DFT results

We ran SOGGA on Hg<sub>3</sub>Cd<sub>3</sub>S<sub>4</sub>Te<sub>2</sub> [P3m1] and found that its ΔH<sub>f</sub> is -0.30 eV atom⁻¹. When Hf4TaS9Te [P3m1] is calculated with rev-vdW-DF2, the ΔH<sub>f</sub> is -1.50 eV atom⁻¹. We ran DFT (PBEsol) on Mn<sub>2</sub>Zr Laves phase (NSP calculation) and found that its atomic volume is 13.7 A^3/atom. We ran DFT (PBEsol) on CrZn3Se4 [P-43m] (spins alternating (110) planes) and found that its near-Fermi-level density of states (DOS, window half-width ≈ 0.4 eV) is 0.550 states/eV per atom, its maximum site-projected spin moment is 3.126 μ_B and its ΔE vs. ferromagnetic start is 49.43 meV per Cr atom. We ran PET-OMat-S (machine-learned potential) on BiAg<sub>3</sub>Se<sub>4</sub> [I-42m] and found that its θ<sub>D</sub> from elastic constants is 133.8 K. When Zn<sub>6</sub>AuCuIr<sub>4</sub> [C2/m] (ordered, space group C2/m) is calculated with r2SCAN+SOC, the atomic volume is 13.7 A^3/atom. We ran HSE06 hybrid DFT on Tl<sub>2</sub>GeSe<sub>3</sub> [P-1] (biaxial ε<sub>∥</sub> = -1.5%, (001) plane) and found that its calculated direct band gap is 1.936 eV and its harmonic average of the effective mass of holes over crystal directions is 0.594 m0. In the lab, unstrained Tl2GeSe3 (triclinic, P-1) shows a band gap of 1.7 eV. We ran rVV10 on SnReS4 [P3m1] and found that its ΔH<sub>f</sub> is -0.34 eV atom⁻¹. When Sc3Ga2N5 [I-4m2] (-1.2% biaxial strain in the (001) plane) is calculated with HSE06 hybrid DFT, the calculated direct band gap is 3.108 eV. When NiIr<sub>8</sub> [I4/mmm] is calculated with PET-OMat-S (machine-learned potential), the atomic volume is 14.2 A^3/atom. When RhMoW<sub>2</sub> [R-3m] (same cell size and shape as W<sub>2</sub>MoCo) is calculated with DFT (PBEsol), the near-Fermi-level density of states (DOS, window half-width ≈ 0.2 eV) is 1.072 states/eV per atom and the mean Fermi speed is 3.906 10⁵ m/s. We ran DFT-LDA on PtFeBaO<sub>6</sub> [P-31c] (NSP calculation) and found that its near-Fermi-level density of states (DOS, window half-width ≈ 0.4 eV) is 0.799 states/eV per atom. When Pb2TiTaO6 [P4/mmm] is calculated with TPSS, the net spin moment is 0.08 μB/atom. We ran DFT-LDA on CV<sub>2</sub> [P-3m1] (uniaxial strain ∥ [0001]: +1.2%) and found that its near-Fermi-level density of states (DOS, window half-width ≈ 0.2 eV) is 0.579 states/eV per atom and its mean Fermi speed is 2.047 10⁵ m/s. We ran DD-RSH-CAM on C4H8I4Sn [P-421c] (at 4.5 GPa) and found that its calculated E<sub>g</sub> is 4.94 eV. When AlFe<sub>2</sub>Si [P4/mmm] is calculated with DFT (PBEsol), the lattice parameter a is 2.778 angstrom, the c is 5.580 angstrom, the calculated density is 6.431 g cm⁻³ and the mean nearest-neighbor separation is 2.385 angstrom. When Co<sub>2</sub>Mg<sub>2</sub>Ge [P4/mbm] is calculated with DFT (PBEsol), the atomic volume is 14.5 A^3/atom. When GaCrCu<sub>2</sub>O<sub>4</sub> [P-3m1] (parallel spins) is calculated with r2SCANh, the calculated E<sub>g</sub> is 2.39 eV. Experimentally, CuGa0.5Cr0.5O2 (alloy, rhombohedral delafossite, R-3m) has an optical gap of 3.13 eV (film, 300 K, UV-Vis transmittance). When Sc5Cu4Al [P4/mmm] (+4.5% uniaxial strain along [100]) is calculated with SG4, the atomic volume is 17.4 A^3/atom. We ran PET-OMat-S (machine-learned potential) on cesium hexachloroplutonate(IV) [P-3m1] and found that its atomic volume is 35.2 A^3/atom. In the lab, it shows a volume of 32.26 Å³/atom (diffraction). When C<sub>18</sub>H<sub>14</sub>O<sub>2</sub>Se<sub>2</sub> [P-1] (biaxial ε<sub>∥</sub> = +0.75%, (010) plane) is calculated with evGW0@r2SCAN, the calculated E<sub>g</sub> is 2.15 eV. When Cu<sub>13</sub>Pd<sub>2</sub> [P-1] (biaxial ε<sub>∥</sub> = -1.5%, (001) plane) is calculated with HISS, the near-Fermi-level density of states (DOS, window half-width ≈ 0.4 eV) is 0.230 states/eV per atom. We ran r2SCAN meta-GGA on Mg<sub>4</sub>P<sub>2</sub>ClI [R-3m] and found that its calculated E<sub>g</sub> is 1.58 eV. When CdZr3O [Cmcm] is calculated with r2SCAN+rVV10, the ΔH<sub>f</sub> is -1.26 eV atom⁻¹. We ran B1WC on Ba<sub>2</sub>ZnAsBi [P2<sub>1</sub>/m] (biaxial ε<sub>∥</sub> = -3%, (010) plane) and found that its calculated direct band gap is 0.891 eV. We ran mBEEF on Ta<sub>2</sub>NiCo<sub>6</sub>Si<sub>2</sub> [P3m1] and found that its near-Fermi-level density of states (DOS, window half-width ≈ 0.4 eV) is 0.796 states/eV per atom. When Cu2Cr3TaS8 [R-3m] is calculated with r2SCAN meta-GGA (remark: not the ground state), the net spin moment is 0.64 μB/atom. We ran SevenNet-l3i5 (machine-learned potential) on yttrium hypocarbide electride (biaxial ε<sub>∥</sub> = +1.5%, (10-10) plane) and found that its ΔE vs. the undeformed cell is 3.934 meV/atom and its average of the two in-plane principal stresses (tension taken as positive) is 1.762 GPa. When Si2S3Se [P-1] (P-1 order with 50% unlike pairs) is calculated with RS-DDH, the calculated E<sub>g</sub> is 4.40 eV. When B<sub>5</sub>NPAs<sub>3</sub> [Imm2] is calculated with r2SCAN meta-GGA, the effective mass of electrons is 0.32 m0. We ran r2SCAN+rVV10 on PbAsSe [Pnna] and found that its atomic volume is 29.0 A^3/atom. We ran r2SCAN meta-GGA on AuSnBi [F-43m] (remark: doubtful: it includes the strain energy of another functional's geometry) and found that its ΔH<sub>f</sub> is 0.02 eV atom⁻¹.